Simulation summary

Within PET-OMAD-S+D3(BJ) (machine-learned potential), HfCl$_{2}$ (Fmm2) is found to have a volume of 20 Å³ per atom.
Within r²SCAN, MgNa$_{4}$Si$_{2}$Se$_{6}$ (C2) is found to have a volume of 23 Å³ per atom.
Be$_{3}$Hg$_{2}$Se$_{3}$Te$_{2}$ (Cm) (-2% axial strain in the [010] direction) was studied in PBEsol, where its volume equals 23 Å³ per atom.
Within PET-MAD-S 1.6 (machine-learned potential), HfAgScSe$_{4}$ (Imma) is found to have a volume of 25 Å³ per atom.
YKCs$_{2}$Br$_{6}$ (I4/mmm) was studied in r²SCAN, where its volume equals 41 Å³ per atom.
Ba6SnO8 (Fm-3m) (+3% biaxial strain in the (001) plane) was studied in PET-MAD-S 1.6 (machine-learned potential), where its volume equals 22 Å³ per atom.
Within r2SCAN+D3(BJ), HfS$_{3}$ (Cmcm) is found to have a volume of 21 Å³ per atom.
Within r²SCAN, Pb2CdSSe2 (I4mm) (+1.6% biaxial strain in the (001) plane) is found to have a volume of 27 Å³ per atom.
VTi2NbO8 (Cmm2) was studied in PET-OMat-S (machine-learned potential), where its volume equals 11 Å³ per atom.
In the lab, TiRbPO5 (Pna21) shows a volume of 14.00 Å³/atom (diffraction). Within PET-MAD-S 1.6+D3(BJ) (machine-learned potential), RTP (TiRbPO$_{5}$) is found to have a volume of 14 Å³ per atom.
Sn$_{4}$Au$_{5}$AgSb$_{4}$ (P$\bar{1}$) (P = 1 GPa) was studied in PET-OMAD-S (machine-learned potential), where its volume equals 23 Å³ per atom.
NbTaSr$_{2}$N$_{2}$O$_{4}$ (P4bm) was studied in MACE-MPA-0 (machine-learned potential), where its volume equals 14 Å³ per atom.